Simulation summary

Compound & Symmetry & System & Method & Computed band gap [eV] & observed \\
\hline
defect chalcopyrite HgGa2S4 & I-4 & - & LAK & 2.21 & band gap = 2.79 eV \\
Rb5Li6B11O22 & No. 5 & on the r2SCAN structure & r2SCAN0 & 7.12 & - \\
Tl3AsS4 fangite & - & - & optB88-vdW & 1.37 & band gap = 1.8 eV \\
Na3Sn2ClF6 & No. 167 & on the r2SCAN structure & LC-ωPBE & 9.15 & band gap = 3.88 eV (UV-vis-NIR diffuse reflectance) \\